{"compound": "Ru8Ge2BP", "space_group": "No. 107", "method": "r²SCAN", "E_form [eV per atom]": 0.03}
{"compound": "ZnMgO2", "space_group": "No. 26", "method": "PBEsol+D3(BJ)", "remark": "doubtful: it includes the strain energy of another functional's geometry", "E_form [eV per atom]": -2.13}
{"compound": "InGa2P2As", "space_group": "Imm2", "method": "PBEsol", "E_form [eV per atom]": -0.29}
{"compound": "MoWGe2Si2", "space_group": "No. 8", "method": "PET-OMat-S (machine-learned potential)", "E_form [eV per atom]": -0.18}
{"compound": "SiGe5N8", "space_group": "No. 82", "method": "PBE", "remark": "doubtful: it includes the strain energy of another functional's geometry", "E_form [eV per atom]": -0.08}
{"compound": "SnNiAs2", "space_group": "No. 160", "method": "PBE", "E_form [eV per atom]": -0.02}
{"compound": "MgZnSe2", "space_group": "P3m1", "method": "PBE", "E_form [eV per atom]": -0.97}
{"compound": "NbTaO5", "space_group": "No. 26", "method": "revPBE", "remark": "doubtful: it includes the strain energy of another functional's geometry", "E_form [eV per atom]": -2.62}
{"compound": "Nb5VN6", "space_group": "P-6", "method": "r²SCAN", "E_form [eV per atom]": -1.33}
{"compound": "Au3InO2", "space_group": "No. 166", "method": "SevenNet-l3i5 (machine-learned potential)", "E_form [eV per atom]": -0.24}
{"compound": "RuAlBi2O6", "space_group": "No. 148", "method": "PBE", "remark": "doubtful: it includes the strain energy of another functional's geometry", "E_form [eV per atom]": -1.44}
{"compound": "YLuO3", "space_group": "R3c", "method": "PBEsol", "remark": "doubtful", "E_form [eV per atom]": -3.59}
{"compound": "Ni2CoSi3Ge3", "space_group": "No. 44", "method": "PBE", "E_form [eV per atom]": -0.25}
{"compound": "TiZrMgO5", "space_group": "No. 38", "method": "MACE-MPA-0+D3(BJ) (machine-learned potential)", "E_form [eV per atom]": -3.25}
{"compound": "Al3GaZr4", "space_group": "No. 47", "method": "AM05", "remark": "doubtful: it includes the strain energy of another functional's geometry", "E_form [eV per atom]": -0.48}
{"compound": "HfSiN2O", "space_group": "No. 8", "method": "PBEsol", "remark": "doubtful: it includes the strain energy of another functional's geometry", "E_form [eV per atom]": -1.79}
{"compound": "Li4Ag3NaS4", "space_group": "No. 215", "method": "PBE", "E_form [eV per atom]": -0.79}
{"compound": "HfSiO4", "space_group": "No. 3", "lab value": "HfSiO4 (I41/amd): formation enthalpy = -2050 kJ/mol, or -3.542 eV/atom (powder, 298 K, drop solution calorimetry)", "method": "MACE-MPA-0 (machine-learned potential)", "E_form [eV per atom]": -3.21}
{"compound": "InYTe2Cl2", "space_group": "No. 7", "method": "PET-OMat-S+D3(BJ) (machine-learned potential)", "E_form [eV per atom]": -1.36}
{"compound": "Al3Ga5N3As5", "space_group": "No. 156", "method": "PBE+D2", "remark": "doubtful: it includes the strain energy of another functional's geometry", "E_form [eV per atom]": -0.27}
{"compound": "Hf2Ga", "space_group": "I4/mcm", "method": "PET-OMAD-S (machine-learned potential)", "E_form [eV per atom]": -0.45}
{"compound": "NbFePb2O6", "space_group": "No. 25", "method": "r²SCAN", "remark": "not the ground state; doubtful: it relaxed to a cell whose proportions differ from the given one's by over 8%", "E_form [eV per atom]": -1.96}
{"compound": "cristobalite-like GeSe2", "space_group": "No. 122", "lab value": "GeSe2 (phase not stated): formation enthalpy = -90 kJ/mol (298 K)", "method": "PBE", "remark": "doubtful: it includes the strain energy of another functional's geometry", "E_form [eV per atom]": -0.25}
{"compound": "In5GaAl2P6Sb2", "space_group": "Fmm2", "method": "r²SCAN", "E_form [eV per atom]": -0.38}
{"compound": "SnTiSr2O6", "space_group": "No. 225", "method": "LDA", "remark": "doubtful: it includes the strain energy of another functional's geometry", "E_form [eV per atom]": -3.03}
{"compound": "In2SeS", "space_group": "No. 187", "method": "LDA", "E_form [eV per atom]": -0.56}
{"compound": "MgSiO3", "space_group": "No. 12", "lab value": "MgSiO3 (enstatite, Pbca): formation enthalpy = -1549 kJ/mol (298 K)", "method": "RPBE", "E_form [eV per atom]": -2.56}
{"compound": "TiZr2SiO8", "space_group": "No. 119", "method": "MS2", "remark": "doubtful: it includes the strain energy of another functional's geometry", "E_form [eV per atom]": -3.20}
{"compound": "Sc4AlInN6", "space_group": "Pmmn", "method": "PET-MAD-S 1.6 (machine-learned potential)", "E_form [eV per atom]": -1.65}
{"compound": "Bi2Li", "space_group": "No. 63", "method": "MACE-MPA-0 (machine-learned potential)", "E_form [eV per atom]": -0.20}
{"compound": "NbTa3TiC5", "space_group": "No. 160", "method": "PBEsol", "E_form [eV per atom]": -0.74}
{"compound": "In2AsSb", "space_group": "P3m1", "method": "AM05", "remark": "doubtful: it includes the strain energy of another functional's geometry", "E_form [eV per atom]": -0.12}